Simulation summary

r2SCAN predicts that Cu7Be (space group Fm-3m) has an average volume per atom of 11 Å3/atom.
r2SCAN gives lithium metaborate (space group I-42d) an average volume per atom of 7 Å3/atom. When LiBO2 (P21/c) is measured, the volume is 9.26 Å³/atom (diffraction).
r2SCAN predicts that FeNi2B (space group Pnma) has an average volume per atom of 10 Å3/atom.
r2SCAN+U predicts that γ-copper molybdate has an average volume per atom of 13 Å3/atom. When it is measured, the volume is 12.68 Å³/atom (diffraction).
r2SCAN predicts that FePt2Be (space group P4/mmm) has an average volume per atom of 13 Å3/atom.
r2SCAN predicts that tetragonal Ruddlesden-Popper Sr3Hf2O7 (space group I4/mmm) has an average volume per atom of 15 Å3/atom.
r2SCAN predicts that TbMg2 (space group P6_3/mmc) has an average volume per atom of 26 Å3/atom. In experiments on it, the volume is 26.26 Å³/atom (diffraction).
r2SCAN gives Hf5Te4 (space group I4/m) an average volume per atom of 24 Å3/atom.
r2SCAN predicts that Th2Cu2Pb (space group P4/mbm) has an average volume per atom of 23 Å3/atom.
r2SCAN predicts that NbFeB (space group Cmcm) has an average volume per atom of 12 Å3/atom. Experiment gives NbFeB (P-62m) a volume of 11.22 Å³/atom (diffraction).
r2SCAN gives HfTiNi2H6 (space group Amm2) an average volume per atom of 7 Å3/atom.
r2SCAN predicts that PbCuF6 (space group P-1) has an average volume per atom of 14 Å3/atom.
r2SCAN predicts that Si2(CN2)N2 (space group Aea2) has an average volume per atom of 13 Å3/atom.
r2SCAN predicts that Lu3Fe2Si3 (space group Cmcm) has an average volume per atom of 17 Å3/atom.
r2SCAN predicts that Fe5CoGa2 (space group Pbam) has an average volume per atom of 12 Å3/atom.
r2SCAN gives NiRhAl2 (space group P4/mmm) an average volume per atom of 13 Å3/atom.